Calculations on BePbSb2 (I-42d) (+2% biaxial strain in the (100) plane) with PET-OMAD-S (machine-learned potential) yield an energy relative to the unstrained cell of 3.893 meV/atom and a mean in-plane stress, positive in tension of 1.069 GPa.
Calculations on ordered In0.4Al0.6N (R3m) with DFT-PBEsol (remark: doubtful) yield a lattice thermal conductivity along the c axis at 300 K of 33.35 W/(m K).
With DFT (LDA), we obtain for Ca2RhCuGa (Imm2) (at 2 GPa) a computed band gap of 0.00 eV.
With LDA+U, we obtain for ordered Mg0.25Cd0.75S0.5Te0.5 (Fmm2) a computed smallest direct gap of 0.782 eV.
With DFT (LDA), we obtain for MgPt5 (Cmmm) (+0.75% uniaxial strain along [100]) a computed band gap of 0.00 eV.
Calculations on Na3SrCa2AsSb2 (Amm2) with PBEsol+D3(BJ) yield a volume of 26.3 Å³ per atom.
With DFT-HSE06, we obtain for Ga5N4P (Imm2) a volume of 12.8 Å³ per atom.
With DFT-PBEsol, we obtain for La2Ru4ZnSn3 (P-4m2) an energy of formation of -0.26 eV per atom.
With DFT (LDA), we obtain for InGeTe (R-3m) an energy of formation of -0.17 eV per atom.
Calculations on A15 Nb3Si (Pm-3n) (+2% biaxial strain in the (001) plane) with DFT-HSE06 yield a density of states within about 0.2 eV of the Fermi level of 0.941 states/eV per atom.
With DFT-HSE06, we obtain for hexagonal perovskite barium nickelate (-0.75% biaxial strain in the (10-10) plane) a computed smallest direct gap of 3.179 eV.
With PBE0@PBE, we obtain for RbTaN2 (R-3m) a computed smallest direct gap of 3.535 eV. As measured, RbTaN2 (Pbca) has a band gap of 2.5 eV (powder, diffuse reflectance).